DFT-r2SCAN gives V2GaCrO8 (C2/m, No. 12) a volume of 11 Å³/atom.
DFT (LDA) gives CuRhScSi (F-43m, No. 216) (on the lattice of ScRhCuAl) a density of states within about 0.2 eV of the Fermi level of 0.535 states/eV per atom and a mean Fermi velocity of 4.310 10⁵ m/s.
rVV10 gives InSbSSe2 (P3m1, No. 156) a lowest optical phonon at the zone centre (negative if imaginary) of 35.91 cm⁻¹.
PET-OMat-S (machine-learned potential) gives VHfSi2O7 (C2, No. 5) a bulk modulus of 149 GPa.
DFT-r2SCAN gives CdMgO2 (R-3m, No. 166) (+2% biaxial strain in the (0001) plane) a lattice constant a of 3.203 Å, a lattice constant c of 15.54 Å, a density of 6.087 g/cm³, a mean distance to the nearest neighbour of 2.214 Å, a shortest distance from O to its first shell of neighbours of 2.167 Å and a longest distance from O to its first shell of neighbours of 2.357 Å.
PET-OMAD-S (machine-learned potential) gives Zr3N4 (R-3m, No. 166) a volume of 12 Å³/atom. Measurements on Zr3N4 (I-43d) find a volume of 10.94 Å³/atom (diffraction).
DFT-r2SCAN gives NbAs (I41md, No. 109) (+1% biaxial strain in the (110) plane) an energy relative to the unstrained cell of 4.222 meV/atom and a mean in-plane stress, positive in tension of 3.753 GPa.
HSEsol gives TiSiTa2C4 (P2/m) (on the lattice of TiAlTa2C4) a calculated band gap of 0.0 eV.
DFT-r2SCAN predicts that SnFeMnV (F-43m, No. 216) (remark: doubtful: a missing or small moment may come from starting with too little spin, or none) has a lowest optical phonon at the zone centre (negative if imaginary) of 182.3 cm⁻¹.
CHGNet 0.3.0 (machine-learned potential) gives In4P2AsSb (P3m1) (at 2 GPa) (remark: doubtful: it relaxed to a cell whose proportions differ from the given one's by over 8%) a volume of 28 Å³/atom.
PET-OMat-S+D3(BJ) (machine-learned potential) predicts that Sr2SCl2 (R-3m, No. 166) has a volume of 29 Å³/atom.
PBEsol+DMFT predicts that Co3Si (Pm-3m) (+1.5% biaxial strain in the (111) plane) has a calculated band gap of 0.0 eV. In experiments on unstrained Co3Si (phase not stated), the band gap is 0 eV (metallic, no gap).
HSEsol predicts that Nb2Zn (P4/nmm) has a calculated band gap of 0.0 eV.
vdW-DF2 predicts that Cu2RbCs3AsP (Pm, No. 6) has a mean electron effective mass of 0.25 m_e.
DFT (LDA) predicts that chalcopyrite BeGeN2 (+2.4% biaxial strain in the (001) plane, other dimensions held) has an energy relative to the unstrained cell of 14.06 meV/atom and a mean in-plane stress, positive in tension of 10.63 GPa.
DFT-PBEsol predicts that Sn (Cmcm, No. 63) has a density of states within about 0.4 eV of the Fermi level of 0.090 states/eV per atom.
MACE-MPA-0 (machine-learned potential) predicts that HfSi2GeO8 (Cmm2, No. 35) (remark: without LO-TO splitting) has a highest zone-center phonon frequency of 894 cm-1.
PET-OMat-S (machine-learned potential) predicts that YNiGa2 (R-3m) has a volume of 18 Å³/atom. In experiments on YNiGa2 (Cmcm), the volume is 17.18 Å³/atom (diffraction).
DFT-HSE06 gives Ga3AlN4 (Pmm2, No. 25) a lowest optical phonon at the zone centre (negative if imaginary) of 154.0 cm⁻¹.
DFT (LDA) predicts that PdFe (I41/amd, No. 141) (+0.5% biaxial strain in the (001) plane) has a volume of 13 Å³/atom.
MACE-MPA-0+D3(BJ) (machine-learned potential) gives GaSiO3 (P-31m) a shear modulus (Hill average) of 65.26 GPa, a Young's modulus (Hill average) of 170.3 GPa, an elastic constant C11 of 333.2 GPa, an elastic constant C12 of 109.1 GPa, an elastic constant C13 of 63.40 GPa and an elastic constant C33 of 214.7 GPa.
HSE06@PBE gives PbF4 (I4/mmm, No. 139) a calculated smallest direct gap of 4.074 eV.
DFT-HSE06 predicts that HgMg3O4 (C2/m, No. 12) has a calculated smallest direct gap of 2.668 eV.
LDA+SOC gives InPt2Ti (P4/mmm, No. 123) a density of states within about 0.2 eV of the Fermi level of 0.726 states/eV per atom and a mean Fermi velocity of 3.100 10⁵ m/s.
DFT-r2SCAN gives PtHfBa2O6 (Fm-3m, No. 225) a density of 9.027 g/cm³, a mean distance to the nearest neighbour of 2.206 Å, a lattice constant a of 8.181 Å and a mean distance from the Hf site to its 6 nearest neighbours of 2.060 Å.
SCAN+rVV10 predicts that ZnMgSe2 (P-4m2, No. 115) (at 2 GPa) has a volume of 23 Å³/atom.
PET-MAD-S 1.6 (machine-learned potential) predicts that PtLaP (I41md, No. 109) has a lowest optical phonon at the zone centre (negative if imaginary) of 63.96 cm⁻¹.
HISS predicts that NiCoZrSi2 (I-4m2, No. 119) (-2% uniaxial strain along [001]) has a net magnetic moment of 0.3 μB/atom.
r2SCANh predicts that Cd2SiS4 (I-42m) (+2% uniaxial strain along [100]) has a calculated smallest direct gap of 3.628 eV.
DFT-PBEsol gives VRhBa2O6 (Fm-3m, No. 225) a volume of 12 Å³/atom.
MACE-MPA-0 (machine-learned potential) gives InTl2Au3O6 (C2/m, No. 12) a shear modulus (Hill average) of 28.42 GPa, a Young's modulus (Hill average) of 77.90 GPa, a Poisson's ratio (Hill average) of 0.370, a longitudinal speed of sound in a polycrystal of 3.694 km/s, a transverse speed of sound in a polycrystal of 1.676 km/s and an elastic Debye temperature of 220.7 K.
DFT-PBEsol predicts that Na2K3RbAs2 (P3m1, No. 156) has a volume of 33 Å³/atom.